{"formula": "monoclinic Bi2PdCs2", "sg": "C2/c, no. 15", "case": "K substituting for Cs (18-fold site), 1 in 12", "xc": "DD-PBE0", "theoretical widest gap near the Fermi level [eV]": 1.181, "theoretical gap between filled and empty levels [eV]": 1.181}
{"formula": "tetragonal In2ZnTi9", "sg": "P4/mmm, no. 123", "case": "neutral vacancy on the Ti sublattice (site 4 of 4), 24-atom cell", "xc": "hybrid DFT (HSE06)", "density of states within about 0.4 eV of the Fermi level [states/eV per atom]": 0.886}
{"formula": "cubic Ru6Nb2B", "sg": "Fm-3m, no. 225", "case": "Ti substituting for Nb, 1 in 8", "xc": "optB86b-vdW", "remark": "doubtful: the average over energy may be far from the value at the Fermi level itself, and can even change the other way", "density of states within about 0.4 eV of the Fermi level [states/eV per atom]": 0.785}
{"formula": "orthorhombic AlGa3N2P2", "sg": "Amm2, no. 38", "xc": "r²SCANh", "theoretical widest gap near the Fermi level [eV]": 0.444, "theoretical gap between filled and empty levels [eV]": 0.444}
{"formula": "triclinic TiZr3Mg4O12", "sg": "P-1, no. 2", "xc": "optPBE-vdW", "hole mass (harmonic mean over directions) [m_e]": 0.903}
{"formula": "ScS", "sg": "P63/mmc", "case": "Y substituting for Sc, 1 in 18", "xc": "hybrid DFT (HSE06)", "density of states within about 0.4 eV of the Fermi level [states/eV per atom]": 0.415}
{"formula": "M'-type yttrium tantalate", "case": "Pb substituting for Ta, 1 in 4", "xc": "DFT (r2SCAN)", "theoretical widest gap near the Fermi level [eV]": 3.062, "theoretical gap between filled and empty levels [eV]": 0.017, "observed": "undoped YTaO4 (P2/c): band gap = 5.1 eV (powder, absorption edge and luminescence excitation)"}
{"formula": "hexagonal Ag7Pd2", "sg": "P-62m, no. 189", "case": "neutral vacancy on the Ag sublattice (13-fold site), 27-atom cell", "xc": "mBEEF", "remark": "doubtful", "density of states within about 0.4 eV of the Fermi level [states/eV per atom]": 0.284}
{"formula": "tetragonal SnGa3Cu4La2", "sg": "P-4m2, no. 115", "case": "neutral Cu-on-Ga antisite (5-fold site), 30-atom cell, from the pure elements", "xc": "hybrid DFT (HSE06)", "remark": "doubtful: it includes the strain energy of another functional's geometry", "formation energy [eV]": 1.24}
{"formula": "tetragonal InNa4Br5(100)", "sg": "I4/m, no. 87", "case": "19.2 Å film", "xc": "r²SCAN+D4", "electron affinity [eV]": 1.79}
{"formula": "Ni3ZnC", "sg": "Pm-3m", "case": "Al substituting for Zn, 1 in 8", "xc": "r²SCAN+rVV10", "substitution energy [eV]": -0.87}
{"formula": "rhombohedral MgCaP2Se6", "sg": "R3, no. 146", "case": "two-dimensional structure, 2 layers", "xc": "r²SCAN+D3(BJ)", "mean electron effective mass [electron masses]": 0.47}
{"formula": "trigonal Mn3Cr2V4(0001)", "sg": "P-3m1, no. 164", "case": "14.9 Å film", "xc": "WC", "work function [eV]": 3.92}
{"formula": "HfZrMoN3", "sg": "P63mc", "case": "W substituting for Mo, 1 in 8", "xc": "hybrid DFT (HSE06)", "substitution energy [eV]": 0.08}
{"formula": "hexagonal Ti3Zr3Ge2P", "sg": "P-62m, no. 189", "case": "neutral vacancy on the Ge sublattice, 27-atom cell, from the pure elements", "xc": "SOGGA11", "remark": "doubtful: it includes the strain energy of another functional's geometry", "formation energy [eV]": 4.15}
{"formula": "tetragonal ditungsten boride (W2B)", "sg": "I4/mcm, no. 140", "xc": "r²SCAN+SOC", "density of states within about 0.4 eV of the Fermi level [states/eV per atom]": 0.488}
{"formula": "Ba2Au4In3Sb", "sg": "C222", "case": "Pb substituting for In (5-fold site), 1 in 9", "xc": "HSEsol", "density of states within about 0.4 eV of the Fermi level [states/eV per atom]": 0.424}
{"formula": "TiV2", "case": "(110) film, about 9 Å thick, with Hf for the outermost Ti", "xc": "PBEsol+DMFT", "largest lasting moment of a d shell in the paramagnet [μB]": 0.409, "largest instantaneous moment of a d shell [μB]": 1.988, "mass enhancement of the quasiparticles": 1.291}
{"formula": "monoclinic PtNb2Si2", "sg": "C2/m, no. 12", "case": "Co substituting for Pt, 1 in 6", "xc": "r²SCAN+rVV10", "density of states within about 0.4 eV of the Fermi level [states/eV per atom]": 0.398}
{"formula": "Fe5Ga3", "sg": "Cmmm", "case": "Ru substituting for Fe (site 1 of 3), 5% Ru", "xc": "DFT-PBEsol", "remark": "doubtful: it relaxed to a cell whose proportions differ from the given one's by over 8%", "density of states within about 0.4 eV of the Fermi level [states/eV per atom]": 0.850, "spin polarisation near the Fermi level [%]": -56.68, "net spin moment of the cell [μB]": 38.16, "largest spin moment on one atom [μB]": 2.129}
{"formula": "monoclinic Al2Ca2SiGeO8F2", "sg": "C2, no. 5", "xc": "hybrid DFT (HSE06)", "transverse speed of sound in a polycrystal [km/s]": 4.481, "elastic Debye temperature [K]": 663.5}
{"formula": "rhombohedral MnHgF6", "sg": "R-3, no. 148", "xc": "DFT-PBEsol", "largest spin moment on one atom [μB]": 2.482}
{"formula": "UAsTe", "sg": "P4/nmm", "xc": "DFT (LDA)", "density of states within about 0.2 eV of the Fermi level [states/eV per atom]": 2.716, "spin polarisation near the Fermi level [%]": 85.76, "largest spin moment on one atom [μB]": 1.926, "observed": "UAsTe (UGeTe type, I4/mmm): ordered moment = 1.6 μB (for U)"}
{"formula": "orthorhombic CuAsSe2", "sg": "Pnma, no. 62", "case": "Mn substituting for Cu, 12.5% Mn", "xc": "r²SCAN+rVV10", "remark": "doubtful: the moment doesn't fit the electron count, so bands are partly filled on this k-mesh", "net spin moment of the cell [μB]": 4.89, "largest spin moment on one atom [μB]": 4.305}
{"formula": "tetragonal Ga3CuAs2Se2", "sg": "P-4m2, no. 115", "case": "S substituting for As, 1 in 8", "xc": "hybrid DFT (HSE06)", "substitution energy [eV]": 0.75}
{"formula": "trigonal Sn2LaBa3O9", "sg": "P-3m1, no. 164", "case": "Al substituting for Sn, 1 in 4", "xc": "DFT (r2SCAN)", "density of states within about 0.4 eV of the Fermi level [states/eV per atom]": 0.710}
{"formula": "Y3PdCu2", "sg": "P4/mmm", "case": "(110) surface, 9.7 Å film", "xc": "HISS", "remark": "doubtful: it includes the strain energy of another functional's geometry", "surface energy [J/m²]": 1.07}
{"formula": "orthorhombic InZn3", "sg": "Cmcm, no. 63", "xc": "DFT-PBEsol", "volume [Å³ per atom]": 17.3}
{"formula": "monoclinic Zn5Pt6Zr", "sg": "C2/m, no. 12", "case": "neutral vacancy on the Zn sublattice (site 1 of 3), 36-atom cell, from the pure elements", "xc": "BEEF-vdW", "remark": "doubtful: it includes the strain energy of another functional's geometry", "formation energy [eV]": 0.91}
{"formula": "rhombohedral AlV2ScO6", "sg": "R3, no. 146", "case": "neutral vacancy on the vanadium sublattice (site 2 of 2), 40-atom cell, from the pure elements", "xc": "DFT (r2SCAN)", "remark": "doubtful: the run may have ended in a false, metastable or unconverged electronic or spin state", "formation energy [eV]": 3.17}
{"formula": "cubic NiMg3O4", "sg": "Pm-3m, no. 221", "case": "Pd substituting for Ni, 1 in 8", "xc": "hybrid DFT (HSE06)", "theoretical widest gap near the Fermi level [eV]": 3.114, "theoretical gap between filled and empty levels [eV]": 3.114, "net spin moment of the cell [μB]": 0.000, "largest spin moment on one atom [μB]": 1.686}
{"formula": "tetragonal Mo5Sb4", "sg": "I4/m, no. 87", "case": "Sn substituting for Sb, 1 in 12", "xc": "hybrid DFT (HSE06)", "density of states within about 0.4 eV of the Fermi level [states/eV per atom]": 0.418}